rock-salt ZrN [Fm-3m], at 5 GPa / SevenNet-l3i5 (machine-learned potential) / volume: 12.0 Å³/atom; vs measured: ZrN (Fm-3m) at ambient pressure: volume 11.99 Å³/atom (diffraction)
indium antimonide (InSb) [No. 71], -1% isotropic strain within the (100) plane / PBEsol / calculated band gap: 0.00 eV; vs measured: unstrained InSb (sphalerite, F-43m): band gap 0.18 eV (at Γ)
Cd2MgO4Sn [No. 38], uniaxially strained by +2% along [010] / r2SCAN+D3(BJ) / mean electron effective mass: 0.40 m_e
ScAl3O6 [P-3m1], at 12 GPa / rigid-ion Morse (force field) / volume: 9.1 Å³/atom
ScGe2SbS5, sheet, +0.5% biaxial strain in its plane / PBE (remark: doubtful) / electron affinity: 5.57 eV
C4MoTaZr2 [No. 12] / PET-OMat-S (machine-learned potential) / formation energy: -0.65 eV/atom
CaCu5-type Co5La, at a pressure of 3 GPa / PBEsol / lattice constant a: 4.887 Å / lattice constant c: 3.913 Å / density: 8.898 g/cm³ / mean distance to the nearest neighbour: 2.480 Å / shortest distance from Co to its first shell of neighbours: 2.412 Å / longest distance from Co to its first shell of neighbours: 2.443 Å; vs measured: Co5La (CaCu5 type, P6/mmm) at ambient pressure: a = 5.105, c = 3.996 Å, density 8 g/cm³
hafnium germanate (HfGeO4) [No. 30] / PBE (remark: doubtful) / mean distance to the nearest neighbour: 1.894 Å
moissanite-6H (silicon carbide), initial symmetry P63mc / PBEsol / calculated smallest direct gap: 3.028 eV; vs measured: SiC (3C, F-43m): smallest direct gap 6.0 eV (298 K)
Ta2O5 [Cmmm], +1.6% biaxial strain in the (001) plane, other dimensions held / PBEsol (remark: without LO-TO splitting) / highest zone-center phonon frequency: 779 cm-1
FeCoPtNi [Pmmm], +1.6% uniaxial strain along [001], other dimensions held / PBE (remark: doubtful) / mean Fermi velocity: 3.525 10⁵ m/s
InN4Sc3 [No. 123] / PBE / elastic constant C33: 316.4 GPa / elastic constant C44: 139.1 GPa / Poisson's ratio (Hill average): 0.219 / longitudinal speed of sound in a polycrystal: 8.225 km/s / transverse speed of sound in a polycrystal: 4.932 km/s / elastic Debye temperature: 710.8 K
Bi2Ga4PSb [No. 121], uniaxially strained by +1.5% along [001] / PBEsol / lattice constant a: 6.002 Å / lattice constant c: 12.30 Å / density: 6.369 g/cm³ / mean distance to the nearest neighbour: 2.514 Å / shortest distance from P to its first shell of neighbours: 2.402 Å / longest distance from P to its first shell of neighbours: 2.402 Å
MoNbSi6Ti [No. 3] / r2SCAN / volume: 13.9 Å³/atom
AlGa3P4 [No. 25], uniaxially strained by -2% along [001] / PBE / calculated band gap: 1.44 eV
BaO2SV [No. 25], uniaxially strained by +0.75% along [010] / MACE-MPA-0 (machine-learned potential) (remark: doubtful: it relaxed to a cell whose proportions differ from the given one's by over 8%) / volume: 18.5 Å³/atom
Au2CdLi4Sn [No. 160] / MACE-MPA-0 (machine-learned potential) / volume: 17.4 Å³/atom
Li2TaNbS6 [R3], +1% biaxial strain in the (0001) plane / PBE / strain normal to the (0001) plane: -0.695 %
Hg3STe5Zn3 [No. 156] / HSE06 / calculated smallest direct gap: 0.483 eV
Cs2F5NiRb [No. 127] / PBE+U / net magnetic moment: 0.22 μB/atom
Al5Cu4Ni [No. 12], keeping the AgCu4Al5 lattice / LDA / calculated band gap: 0.00 eV
cubic perovskite potassium tantalate, uniaxially strained by -3% along [111] / PBEsol / calculated band gap: 1.99 eV; vs measured: unstrained KTaO3 (perovskite, Pm-3m): band gap 3.6 eV
ZrWC2 [P-6m2] / PBEsol / volume: 11.5 Å³/atom
GaNaSSe, isolated sheet / BLYP / density of states within about 0.2 eV of the Fermi level: 1.429 states/eV per atom
cadmium sulfate (CdSO4) [No. 216], at a pressure of 1.5 GPa / r2SCAN+rVV10 / volume: 23.2 Å³/atom; vs measured: CdSO4 (Pmn21) at ambient pressure: volume 12.12 Å³/atom (diffraction)
TaVSe5 [I4mm], at 3 GPa / CHGNet 0.3.0 (machine-learned potential) / volume: 34.9 Å³/atom
O6Sn5Zn [No. 25] / PBE+D3(BJ) / volume: 17.3 Å³/atom
AlAs2Ga3N2 [No. 35], -1% isotropic strain within the (001) plane / MACE-MPA-0 (machine-learned potential) (remark: doubtful: it relaxed to a cell whose proportions differ from the given one's by over 8%) / volume: 16.4 Å³/atom
2H-tungsten diselenide, -1.6% isotropic strain within the (0001) plane / PBE+D3(BJ) (remark: without LO-TO splitting) / highest zone-center phonon frequency: 309 cm-1; vs measured: unstrained WSe2 (P63/mmc): highest zone-centre phonon 310 cm⁻¹ (resonant Raman scattering)
tetragonal WSi2 [I4/mmm], -3.6% biaxial strain in the (001) plane / PBE / density of states within about 0.2 eV of the Fermi level: 0.124 states/eV per atom / energy relative to the unstrained cell: 60.78 meV/atom / mean in-plane stress, positive in tension: -20.81 GPa
HfO8Zr3 [No. 38] / PBE / formation energy: -3.42 eV/atom
HgSSeZn [No. 156] / PBEsol / volume: 23.7 Å³/atom